According to LAK, the (110) surface of SnS [I4/m] (11.8 Å film) has an electron affinity of 3.79 eV. As measured, SnS (Pnma) has an electron affinity of 3.65 eV (single crystal, 300 K, XPS and IPES).

According to r2SCAN+rVV10, Ba2Nb2O7(110) [C2/m] (12.4 Å film) has an ionization energy of 6.29 eV.

At the GGA-PBEsol level, Mg2AgAuO4 [Cmmm] (remark: doubtful: two programs disagree under PBEsol) shows an energy of mixing from MgAgO2 and MgAuO2 in the Cmmm structure of 10.10 meV/atom.

At the r²SCAN level, YRh2B2C [Fmmm] shows a lattice constant a of 5.331 Å, a lattice constant b of 5.334 Å, a lattice constant c of 10.35 Å, a density of 7.409 g/cm³, a mean distance to the nearest neighbour of 1.918 Å and a mean distance from Rh to its 4 nearest neighbours of 2.179 Å.

At the r2SCAN+rVV10 level, wolframite NiWO4 (remark: not the ground state) shows a largest spin moment on one atom of 1.689 μB. When it is measured, the ordered moment is 2.25 μB (for Ni, by neutron diffraction, on a single crystal).

According to mBEEF, ScOsGe(10-10) [P-62m] (12.0 Å film) has a density of states within about 0.2 eV of the Fermi level of 0.468 states/eV per atom.

According to HSE, Ba2SbH [P4/nmm] has a theoretical band gap of 1.23 eV.

According to r²SCAN, CoAl12(001) [Im-3] (3.7 Å film) has a work function of 4.03 eV.